{"compound": "orthorhombic chromium niobate (CrNbO₄)", "space_group": "Cmmm", "lab value": "CrNbO4 (alloy, P42/mnm): shear modulus 100 GPa, Young's modulus 253 GPa", "method": "MACE-MPA-0 (machine-learned potential)", "G_VRH [GPa]": 90.38, "Hill-averaged Young's modulus [GPa]": 237.2, "Poisson's ratio (Voigt–Reuss–Hill average)": 0.312, "longitudinal wave velocity of the polycrystalline aggregate [km/s]": 8.057, "transverse wave speed cT in a polycrystalline solid [km/s]": 4.211, "ΘD (elastic) [K]": 624.2}
{"compound": "cubic cesium hafnium chloride (Cs₂HfCl₆)", "space_group": "Fm-3m", "method": "DFT-PBEsol", "G_VRH [GPa]": 7.37, "Hill-averaged Young's modulus [GPa]": 18.82, "c11 [GPa]": 21.41, "c12 [GPa]": 10.38, "c44 [GPa]": 8.95}
{"compound": "cubic BaZrO3", "space_group": "Pm-3m", "system": "at 5 GPa", "lab value": "BaZrO3 (Pm-3m) at ambient pressure: shear modulus 97.2 GPa (polycrystal, 96% dense, 298 K), Young's modulus 240.5 GPa (polycrystal, 96% dense, 298 K)", "method": "BLYP", "G_VRH [GPa]": 95.29, "Hill-averaged Young's modulus [GPa]": 239.2, "c11 [GPa]": 311.0, "c12 [GPa]": 88.85, "c44 [GPa]": 86.02}
{"compound": "Pt3Zn3AlIn", "space_group": "Amm2", "method": "MACE-MPA-0 (machine-learned potential)", "G_VRH [GPa]": 27.14, "Hill-averaged Young's modulus [GPa]": 75.97}
{"compound": "GeZrO4", "space_group": "Cmmm", "method": "SevenNet-0 (machine-learned potential)", "G_VRH [GPa]": 96.62, "Hill-averaged Young's modulus [GPa]": 248.9, "Poisson's ratio (Voigt–Reuss–Hill average)": 0.288, "longitudinal wave velocity of the polycrystalline aggregate [km/s]": 7.695, "transverse wave speed cT in a polycrystalline solid [km/s]": 4.197, "ΘD (elastic) [K]": 617.5}
{"compound": "hexagonal Y₃TiO₆", "space_group": "P-62m", "method": "MACE-MPA-0 (machine-learned potential)", "G_VRH [GPa]": 24.58, "Hill-averaged Young's modulus [GPa]": 67.37, "c11 [GPa]": 107.5, "c12 [GPa]": 71.22, "c13 [GPa]": 65.35, "c33 [GPa]": 175.6}
{"compound": "cubic Fe₃Mn", "space_group": "Pm-3m", "method": "MACE-MPA-0 (machine-learned potential)", "G_VRH [GPa]": 95.92, "Hill-averaged Young's modulus [GPa]": 219.7, "c11 [GPa]": 177.6, "c12 [GPa]": 65.94, "c44 [GPa]": 137.8, "Poisson's ratio (Voigt–Reuss–Hill average)": 0.145}
{"compound": "cubic cesium cadmium bromide (CsCdBr₃)", "space_group": "Pm-3m", "system": "in the CsPbBr₃ lattice", "lab value": "unstrained CsCdBr3 (hexagonal, P63/mmc): shear modulus 4.5 GPa (G44 = G55 component)", "method": "DFT-PBEsol", "G_VRH [GPa]": 6.42, "Hill-averaged Young's modulus [GPa]": 15.40, "c11 [GPa]": 15.23, "c12 [GPa]": 5.16, "c44 [GPa]": 7.56}
{"compound": "orthorhombic CuZnTe₂", "space_group": "Pmc2₁", "method": "SevenNet-l3i5 (machine-learned potential)", "G_VRH [GPa]": 8.61, "Hill-averaged Young's modulus [GPa]": 24.28}
{"compound": "Li3NbS4", "space_group": "P-43m", "method": "PET-MAD-S 1.6 (machine-learned potential)", "G_VRH [GPa]": 3.51, "Hill-averaged Young's modulus [GPa]": 9.57, "c11 [GPa]": 26.17, "c12 [GPa]": 4.30, "c44 [GPa]": 1.23, "Poisson's ratio (Voigt–Reuss–Hill average)": 0.362}
{"compound": "orthorhombic WTaIrPt", "space_group": "Pmm2", "method": "MACE-MPA-0 (machine-learned potential)", "G_VRH [GPa]": 114.9, "Hill-averaged Young's modulus [GPa]": 305.6, "Poisson's ratio (Voigt–Reuss–Hill average)": 0.330, "longitudinal wave velocity of the polycrystalline aggregate [km/s]": 4.770, "transverse wave speed cT in a polycrystalline solid [km/s]": 2.403, "ΘD (elastic) [K]": 320.4}
{"compound": "rhombohedral ordered YSc₀.₅Al₀.₅N₂", "space_group": "R-3m", "method": "MACE-MPA-0 (machine-learned potential)", "G_VRH [GPa]": 112.1, "Hill-averaged Young's modulus [GPa]": 280.0, "c11 [GPa]": 338.1, "c12 [GPa]": 123.2, "c13 [GPa]": 84.41, "c33 [GPa]": 413.2}
{"compound": "rhombohedral ordered Mg₀.₆₂₅Hg₀.₃₇₅S₀.₅Se₀.₅", "space_group": "R3m", "method": "PET-OMat-S (machine-learned potential)", "G_VRH [GPa]": 15.72, "Hill-averaged Young's modulus [GPa]": 42.46, "c11 [GPa]": 72.66, "c12 [GPa]": 36.31, "c13 [GPa]": 32.35, "c33 [GPa]": 79.25}
{"compound": "cubic NaSn₃", "space_group": "Pm-3m", "system": "in the NaPb₃ lattice", "method": "MACE-MPA-0 (machine-learned potential)", "G_VRH [GPa]": 8.77, "Hill-averaged Young's modulus [GPa]": 23.08, "c11 [GPa]": 31.35, "c12 [GPa]": 15.74, "c44 [GPa]": 9.47, "Poisson's ratio (Voigt–Reuss–Hill average)": 0.316}
{"compound": "cubic TiRuAgAl", "space_group": "F-43m", "method": "PET-OMAD-S (machine-learned potential)", "G_VRH [GPa]": 32.85, "Hill-averaged Young's modulus [GPa]": 92.44, "c11 [GPa]": 179.7, "c12 [GPa]": 159.0, "c44 [GPa]": 67.50, "Poisson's ratio (Voigt–Reuss–Hill average)": 0.407}
{"compound": "monoclinic AgIn", "space_group": "C2/m", "method": "PET-OMAD-S (machine-learned potential)", "remark": "doubtful: it relaxed to a cell whose proportions differ from the given one's by over 8%", "G_VRH [GPa]": 14.85, "Hill-averaged Young's modulus [GPa]": 41.60, "Poisson's ratio (Voigt–Reuss–Hill average)": 0.400, "longitudinal wave velocity of the polycrystalline aggregate [km/s]": 3.099, "transverse wave speed cT in a polycrystalline solid [km/s]": 1.264, "ΘD (elastic) [K]": 157.2}